## LaAl2Ge2 (P-3m1)
PET-MAD-S 1.6 (machine-learned potential) results
average volume per atom: 22.4 Å3/atom
measured: volume 22.43 Å³/atom (diffraction)

## GeSi4C4Sn (Imm2), -3% biaxial strain in the (001) plane
PET-OMat-S (machine-learned potential) results
average volume per atom: 12.9 Å3/atom

## LaBiAl2O6 (R32, no. 155), -0.75% biaxial strain parallel to (0001)
PET-OMAD-S (machine-learned potential) results
average volume per atom: 10.7 Å3/atom

## rutile FeF2 (P42/mnm)
r²SCAN results
average volume per atom: 12.0 Å3/atom
measured: volume 12.16 Å³/atom (diffraction)

## TiHfCN (P4/mmm, no. 123)
PBE results
average volume per atom: 11.1 Å3/atom

## Fe3Co10Pt (P3m1, no. 156)
PET-OMat-S (machine-learned potential) results
average volume per atom: 11.5 Å3/atom

## Ga3AlN4 (P-43m), -1% uniaxial strain along [111]
rSCAN results
average volume per atom: 11.3 Å3/atom

## GaAlO3 (Cm)
MACE-MPA-0+D3(BJ) (machine-learned potential) results
average volume per atom: 10.1 Å3/atom

## LaCu3Pt2 (P6/mmm, no. 191), -0.8% uniaxial deformation along [1-100]
PET-OMat-S (machine-learned potential) results
average volume per atom: 17.1 Å3/atom

## TiVCo2Si2 (Pmc2_1, no. 26)
PET-OMat-S (machine-learned potential) results
average volume per atom: 12.5 Å3/atom

## W2GeSiO8 (Cmm2)
PET-MAD-S 1.6 (machine-learned potential) results
average volume per atom: 9.8 Å3/atom

## BaSrZrTiO6 (P4_2/mmc, no. 131)
PBEsol results
average volume per atom: 13.2 Å3/atom

## HfTi6C2N5 (R3m, no. 160), -3.6% biaxial strain parallel to (0001)
PBEsol results
average volume per atom: 9.3 Å3/atom

## Sc2InGaO6 (P-3m1)
MACE-MPA-0 (machine-learned potential) results
average volume per atom: 12.6 Å3/atom

## BiSbSe3 (R3m, no. 160)
PBE+D3(BJ) results
average volume per atom: 27.2 Å3/atom

## Pd (Fm-3m), at 2.5 GPa
MEAM (force field) results
average volume per atom: 14.5 Å3/atom
measured: Pd (Fm-3m) at ambient pressure: volume 14.75 Å³/atom (diffraction)

## In8N7As (Cm, no. 8), -1% biaxial strain parallel to (100)
PET-MAD-S 1.6 (machine-learned potential) results
average volume per atom: 16.6 Å3/atom

## Ti4AlSi3 (Pm, no. 6), -2.4% biaxial strain parallel to (010)
PBEsol results
average volume per atom: 14.6 Å3/atom

## PbCdS2 (I4/mcm, no. 140)
r²SCAN results
average volume per atom: 22.8 Å3/atom

## NaFeO2 (C2/m)
PBEsol results
average volume per atom: 10.4 Å3/atom
measured: NaFeO2 (Pna21): volume 13.60 Å³/atom (diffraction)

## AgPt2YO4 (I4/mmm, no. 139)
PBEsol results
average volume per atom: 12.9 Å3/atom

## Ge3C (R3m, no. 160)
LDA results
average volume per atom: 16.7 Å3/atom

## KFeCr2O8 (C2/m), -1% biaxial strain in the (001) plane
SevenNet-l3i5 (machine-learned potential) results
average volume per atom: 16.1 Å3/atom

## ScGaIn2O6 (R3)
PBEsol results
average volume per atom: 11.7 Å3/atom